Computed values

## HfZrTaNbS8 in P2/m
PBE+D3(BJ) results
lattice constant a: 6.011 Å
lattice constant b: 3.447 Å
lattice constant c: 11.46 Å
density: 5.595 g/cm³
mean distance to the nearest neighbour: 2.484 Å
β of the conventional cell: 90.14 °

## rhombohedral CdPbSSe in No. 160, +3% (0001) biaxial strain
LDA (VWN) results
calculated band gap: 0.76 eV

## orthorhombic ordered Si₀.₁Ge₀.₉ in No. 44
PET-OMat-S (machine-learned potential) results
shear modulus (Hill average): 44.54 GPa
Young's modulus (Hill average): 106.3 GPa

## monoclinic AlGa₅N₆ in No. 8
GFN1-xTB (tight binding) results
elastic Debye temperature: 459.0 K

## MoWNb₂S₆Se₂, freestanding sheet, strained +0.75% along both in-plane axes
GFN1-xTB (tight binding) results
energy relative to the unstrained cell: 1.390 meV/atom
mean in-plane stress, positive in tension: 0.658 N/m

## zinc-blende InAs in No. 216, -2% (001) biaxial strain
PET-OMat-S (machine-learned potential) results
remark: without LO-TO splitting
top optical phonon: 206 cm⁻¹
experimental value: unstrained InAs (zinc blende, F-43m): highest zone-centre phonon 217.3 cm⁻¹ (300 K, Raman)

## tetragonal ordered Hf₀.₅Zr₀.₅O₂ in No. 125
GGA-PBEsol results
calculated smallest direct gap: 3.881 eV

## cubic Zr₃PbO₄F₆ in No. 225, under 4 GPa
r2SCAN meta-GGA results
volume: 11.5 Å³ per atom

## cubic CrN
GGA-PBEsol results
remark: not the ground state
mean Fermi velocity: 2.606 10⁵ m/s
largest spin moment on one atom: 1.737 μB
experimental value: ordered moment 2.4 μB (for Cr, in the orthorhombic phase below the Néel point, by neutron diffraction)

## monoclinic Ti₂ZrGeO₈ in No. 3
GGA-PBEsol results
mean electron mass: 1.04 electron masses

## tetragonal Al₆MoTi in No. 123, ε_[001] = +1%, uniaxial
MACE-MPA-0 (machine-learned potential) results
volume: 15.1 Å³ per atom

## HAlO₂, freestanding sheet, uniaxial strain εyy = +1.2%, y in-plane and ⊥ shortest lattice vector
revPBE results
electron affinity: 1.08 eV

## tetragonal Sc₄LuN₅ in No. 87
PET-OMat-S (machine-learned potential) results
bulk modulus: 188 GPa

## rock-salt BiY in No. 225
r2SCAN meta-GGA results
remark: without LO-TO splitting
top optical phonon: 139 cm⁻¹

## tetragonal Ni₂CoFe in No. 119
r2SCAN meta-GGA results
remark: doubtful: it includes the strain energy of another functional's geometry
energy of formation: -0.05 eV per atom

## orthorhombic Co₄Nb₂TaTi in No. 38, +1.6% strain along [001], no Poisson relaxation
GGA-PBE results
density of states within about 0.2 eV of the Fermi level: 0.948 states/eV per atom

## Sn4S7Se in R3m, +1.2% uniaxial strain along [11-20]
PET-OMat-S (machine-learned potential) results
energy relative to the unstrained cell: 0.698 meV/atom
uniaxial stress, positive in tension: 0.741 GPa

## bcc In
GGA-PBE results
remark: doubtful
mean Fermi velocity: 14.36 10⁵ m/s

## CaBaZr2O6 in P4/mmm
GGA-PBE results
remark: doubtful
hole mass (harmonic mean over directions): 1.280 m_e

## CoPt in Pm-3m
DFT-LDA results
remark: doubtful: the cell is unstable against strain in DFT
elastic constant C11: 133.2 GPa
elastic constant C12: 304.1 GPa
elastic constant C44: 143.8 GPa

## rhombohedral Zn₄MgS₄Se in No. 160, ε_[0001] = +3%, uniaxial
GGA-PBE results
mean electron mass: 0.17 electron masses

## orthorhombic Al₂CuRu in No. 65
SevenNet-l3i5 (machine-learned potential) results
bulk modulus: 137 GPa

## trigonal AlScP₂ in No. 156, using the GaAlP₂ cell parameters
MS2 results
mean electron mass: 0.72 electron masses

## monoclinic InSbSeTe₂ in No. 8
PBE+D3(BJ) results
energy of formation: -0.23 eV per atom